First-principles data

## monoclinic Cs₂AuF₅ in C2/m, #12
r²SCAN results
density: 5.43 g/cm³
energy above competing phases: 46 meV/atom
cohesive energy: 3.29 eV/atom

## monoclinic YHfNbO₆ in Pc, #7, start: r²SCAN
G₀W₀@r2SCAN results
least direct gap by G0W0 from r2SCAN: 5.46 eV
excess of the least direct gap over the band gap by G0W0 from r2SCAN: 0.04 eV

## hexagonal LiBaSb in P6₃/mmc, #194
HSE results
calculated band gap: 1.26 eV

## gamma-TiFeH₂ in Cmmm, #65, nonmagnetic calculation
GGA-PBE results
volume: 7.5 Å³ per atom
experiment: TiFeH2 (P2/m): volume 7.78 Å³/atom (diffraction)